Computed values

compound	space group	case	experiment	method	remark	result
rhombohedral boron phosphide	R-3m, rhombohedral	-	BP (zinc blende, F-43m): bulk modulus = 174 GPa (powder, 300 K, XRD in diamond anvil cell)	GFN1-xTB (tight binding)	-	incompressibility 163 GPa
cubic titanium carbide	-	-1% uniaxial strain along [001]	-	GFN1-xTB (tight binding)	-	strain energy per atom 1.109 meV atom⁻¹; stress along the uniaxial loading direction (positive for tension) -3.776 GPa
rhombohedral LiInTi2O6	R3, rhombohedral	-	-	PBEsol	-	unit cell dimension a 5.108 Å; cell length c 14.28 Å; density 4.840 g/cm^3; avg. NN distance rNN 1.910 Å
orthorhombic HfZr2Ni3Al3	Amm2, orthorhombic	+4.5% biaxial strain in the (001) plane	-	PBEsol	-	average DOS within approximately ±0.2 eV of the Fermi level 0.579 states/eV per atom
Nb10Cr3Si	P63/mmc	-	-	PBE	-	max. atomic spin moment ms 0.000 μB
monoclinic WMo2VTeO7	Cm, monoclinic	-	-	PBE+D3(BJ)	-	V/N 13 A^3/atom
orthorhombic TaVN2	Imm2, orthorhombic	-1.5% uniaxial strain along [010]	-	PBE	-	theoretical E_gap 0.0 eV
tetragonal In2CO	P4/mmm, tetragonal	+1% biaxial strain in the (001) plane	-	MACE-MPA-0 (machine-learned potential)	-	strain energy per atom 1.484 meV atom⁻¹; direction-averaged in-plane stress σip (positive for tension) 1.686 GPa
ScAl2Sb3	P-6m2	-	-	PET-OMAD-S (machine-learned potential)	-	incompressibility 66 GPa
MoN	P63/mmc	+1.5% biaxial strain in the (0001) plane	-	LDA	-	average DOS within approximately ±0.2 eV of the Fermi level 0.412 states/eV per atom
tetragonal ordered Zr0.5Ti0.5Se2	P-4m2, tetragonal	-	Zr0.5Ti0.5Se2 (P2/m): volume = 23.13 Å³/atom (diffraction)	PET-MAD-S 1.6 (machine-learned potential)	-	V/N 23 A^3/atom
demicheleite-(Cl) (BiSCl)	Pnma	at 6 GPa	-	PBE+D3(BJ)	-	directional harmonic mean hole mass ⟨1/mh*⟩⁻¹ 0.522 m_e
KScZr2O6	Amm2	-	-	r2SCAN	-	conduction-band effective mass 1.64 m_e
NiP	P63/mmc	on the lattice of NiAs	-	AM05	without LO-TO splitting	top zone-centre optical mode 301 cm-1
trigonal ordered CdSe0.5Te0.5	P3m1, trigonal	-	-	SCAN	doubtful: it includes the strain energy of another functional's geometry	total-energy difference E − E_R-3m -140.2 meV atom⁻¹
MoSeTe	-	sheet	-	r2SCAN	doubtful	ionization energy 5.7 eV
monoclinic Ta5NbRu6	C2/m, monoclinic	at 4 GPa	-	r2SCAN	-	unit cell dimension a 12.88 Å; unit cell dimension b 4.294 Å; cell length c 8.019 Å; density 14.22 g/cm^3; avg. NN distance rNN 2.691 Å; shortest Ru–neighbor distance in the first coordination shell 2.646 Å
orthorhombic ScBN2	Amm2, orthorhombic	-	-	rev-vdW-DF2	-	lowest zone-centre optic mode frequency (negative when imaginary) 70.41 cm-1
cubic Pb2HfNbO6	Fm-3m, cubic	-	-	PBEsol	-	V/N 14 A^3/atom
monoclinic CdHgZnTe3	Cm, monoclinic	-	-	r2SCAN+rVV10	doubtful: it includes the strain energy of another functional's geometry	formation enthalpy -0.4 eV/atom
monoclinic ScInGa2O6	Cm, monoclinic	-	-	PBE	-	V/N 12 A^3/atom
orthorhombic VNbO4	Cmmm, orthorhombic	-	-	PBE	-	formation enthalpy -2.6 eV/atom
hexagonal bismuth telluroiodide	P63mc, hexagonal	-	-	PBE+D3(BJ)	-	lowest zone-centre optic mode frequency (negative when imaginary) 18.95 cm-1
cubic GeHfO4	F-43m, cubic	-	-	r2SCAN	-	theoretical E_gap 5.1 eV